Crystal  Space group  Method  Volume [Å³/atom]  lab value
K2TaNbO6  P4/mmm  MACE-MPA-0 (machine-learned potential)  13.2  -
Ti2NbVGe8  C222  DFT-PBEsol  15.3  -
CoNiAl2  P2_1  MEAM (force field)  12.5  -
Ta4Fe4Bi3Sb  P-43m  DFT-PBEsol  17.8  -
BaCoFeAs2  I-4m2  DFT-PBEsol  18.9  -
Li2TaNbO6  R3  DFT-PBEsol  10.5  -
cubic LaAlO3  Pm-3m  DFT-PBE  11.1  volume 11.11 Å³/atom (diffraction)
SiCO4  C222_1  DFT-PBE  10.6  -